Calculated properties

At the HSE06 hybrid DFT level, HgZnSe₂ (P-4m2, no. 115) (at 4.5 GPa) shows a calculated minimum direct band gap of 1.077 eV.

According to rVV10, MgZnC₂N₄ (R-3m, no. 166) (1 + 1 superlattice) has a calculated band gap of 2.75 eV.

At the DFT (PBEsol) level, Ba2TiSnO6 (C2/m) (on the lattice of Ba2PbSnO6) (remark: doubtful: two programs disagree under PBEsol) shows a lowest Γ-point phonon frequency excluding acoustic modes (imaginary reported as negative) of 15.51 1/cm.

According to DFT-LDA, Sc₂CuAgSe₄ (Cm, no. 8) (remark: doubtful: it includes the strain energy of another functional's geometry) has an E_f of -1.05 eV/atom.

At the DFT (PBEsol) level, FrLuTe₂ (P6₃/mmc, no. 194) (remark: without LO-TO splitting) shows a highest Γ-point phonon frequency of 153 1/cm.

According to PBEsol+DMFT, VCo₂Zn (I4/mmm, no. 139) has a largest local d moment surviving at long times in the paramagnet of 0.382 μB, a largest instantaneous d-shell magnetic moment of 1.862 μB and a quasiparticle mass renormalisation of 1.673.

At the PBEsol+DMFT level, Mn₂CoGe (F-43m, no. 216) shows a largest local d moment surviving at long times in the paramagnet of 3.326 μB and a largest instantaneous d-shell magnetic moment of 3.528 μB.

At the r2SCAN meta-GGA level, AlTiPt₆ (P4/mmm, no. 123) (on the lattice of MgTiPt6) shows an intrinsic resistivity at 300 K of 32.8 uOhm cm.

At the HSE06 hybrid DFT level, Cd₂Mg₃ZnS₂Se₄ (P1, no. 1) shows a mean separation ⟨d⟩ between magnesium and its 4 closest neighbors of 2.539 angstrom.

At the r2SCAN meta-GGA level, C54-TiSi₂ (+1.6% biaxial strain in the (100) plane) shows a lattice parameter a of 4.757 angstrom, a unit cell dimension b of 8.363 angstrom, a c-axis length of 8.654 angstrom, a mass per unit volume of 4.014 g/cm³, a mean distance to the closest neighbouring atom of 2.555 angstrom and a shortest Ti–X distance (X in the first shell) of 2.577 angstrom. As measured, TiSi2 (Fddd) has a = 4.8, b = 8.27, c = 8.55 Å (quoted from Rosenkranz and Frommeyer, on the paper's own axes). As measured, unstrained TiSi2 (Fddd) has a density of 4.13 g/cm³ (pycnometry).

At the r2SCAN meta-GGA level, rock-salt CaO (Fm-3m) (+0.8% biaxial strain in the (111) plane) shows an average volume per atom of 13.9 Å3/atom. In the lab, unstrained CaO (Fm-3m) shows a volume of 13.95 Å³/atom (298 K, diffraction).

According to HSE06 hybrid DFT, CoNi2Mn (R-3m) has an E_f of -0.01 eV/atom.